First-principles data

Formula & Symmetry & Case & Functional & V/N [Å³/atom] & lab value \\
\hline
La₄O₃ (lanthanum oxide) & I4/mmm, No. 139 & -1% biaxial strain in the (001) plane & DFT (PBEsol) & 18.9 & - \\
BaGe₄O₉ & P321, No. 150 & -1.6% biaxial strain in the (11-20) plane & r2SCAN meta-GGA & 13.1 & unstrained BaGe4O9 (P3): volume 13.17 Å³/atom (diffraction) \\
Sr₈Ir₄CoPt₃ intermetallic & R3m, No. 160 & - & DFT (PBEsol) & 31.8 & - \\
GaAl₂P₃ (gallium aluminum phosphide) & Cc, No. 9 & -1% uniaxial strain along [100] & GFN1-xTB (tight binding) & 21.6 & - \\
Rb₂Na₃Br₅ (rubidium sodium bromide) & C2/m, No. 12 & +0.5% uniaxial strain along [001] & DFT (PBEsol) & 31.9 & - \\
BaLuAgS3 & Cmcm & - & MACE-MPA-0+D3(BJ) (machine-learned potential) & 22.8 & - \\
Cu₉In₂Ge (copper indium germanide) & P4/mmm, No. 123 & -1% biaxial strain in the (110) plane & r2SCAN meta-GGA & 13.2 & - \\
C₆N₄ & Pm3̄m, No. 221 & - & MACE-MPA-0+D3(BJ) (machine-learned potential) & 6.5 & - \\
Hf4SnS9Se & P3m1 & at 4 GPa & r2SCAN+D3(BJ) & 20.7 & - \\
Fe₃Co intermetallic & Immm, No. 71 & +4.5% biaxial strain in the (010) plane & DFT (PBEsol) & 11.7 & - \\
CdTe (cadmium telluride) & P3̄m1, No. 164 & - & r2SCAN+D3(BJ) & 33.6 & CdTe (F-43m): volume 34.01 Å³/atom (diffraction) \\
Gd₂AgZn intermetallic & P4/mmm, No. 123 & +1% biaxial strain in the (001) plane & SevenNet-0 (machine-learned potential) & 24.3 & - \\
Be₂Ge (beryllium germanide) & Fm3̄m, No. 225 & - & DFT-LDA & 12.4 & - \\
LuAu₂Sn intermetallic & Fm3̄m, No. 225 & - & DFT (PBEsol) & 20.2 & - \\
CoZnAl₂ intermetallic & Cmcm, No. 63 & - & DFT (PBEsol) & 13.4 & - \\
SrCu₂GeSb₂ & P3̄m1, No. 164 & -2% biaxial strain in the (0001) plane & PET-MAD-S 1.6 (machine-learned potential) & 22.4 & - \\
L12 TiAl₃ & - & -0.75% biaxial strain in the (001) plane & rSCAN & 15.3 & - \\
VNiAs (vanadium nickel arsenide) & Pnma, No. 62 & +3% uniaxial strain along [100] & r2SCAN meta-GGA & 13.0 & - \\
HfMn₂Sb₂ (hafnium manganese antimonide) & I4/mmm, No. 139 & - & DFT-LDA & 17.9 & - \\
Na₂AgCuTe₂ (sodium silver copper telluride) & P6̄m2, No. 187 & - & mBEEF & 25.4 & - \\
Sn₂WMoSe₈ (tin tungsten molybdenum selenide) & P3m1, No. 156 & - & r2SCAN+rVV10 & 23.1 & - \\
Fe₅Pt₃ intermetallic & I4/mmm, No. 139 & - & HSE06 hybrid DFT & 13.9 & - \\
Sc₄TaTiCo₆ intermetallic & I4/mmm, No. 139 & - & DFT (PBEsol) & 14.3 & - \\
In₅Br₄I & C2/m, No. 12 & - & DFT (PBEsol) & 34.7 & - \\
CdPbAs2 & I-42d & - & optB88-vdW & 31.5 & - \\
Ga₂Sc₃N₅ (gallium scandium nitride) & C2/m, No. 12 & +2% biaxial strain in the (010) plane & PET-OMat-S (machine-learned potential) & 11.2 & - \\
SrBaHfVO₆ & F4̄3m, No. 216 & spins alternating (001) planes & DFT (PBEsol) & 12.7 & - \\
VAg₃ intermetallic & Pm3̄m, No. 221 & - & DFT (PBEsol) & 16.5 & - \\
L12 Fe₃Ge & - & +3% biaxial strain in the (001) plane & r2SCAN meta-GGA & 12.5 & unstrained Fe3Ge (P63/mmc): volume 12.21 Å³/atom (diffraction) \\
TaMo₃S₈ (tantalum molybdenum sulfide) & Imm2, No. 44 & at 3 GPa & SCAN+rVV10 & 17.3 & - \\
CdHfF₆ (cadmium hafnium fluoride) & P3̄, No. 147 & - & DFT (PBEsol) & 16.0 & - \\
Mn₄Pd₈MgGaBi₂ & C2/m, No. 12 & - & MACE-MPA-0 (machine-learned potential) & 16.8 & - \\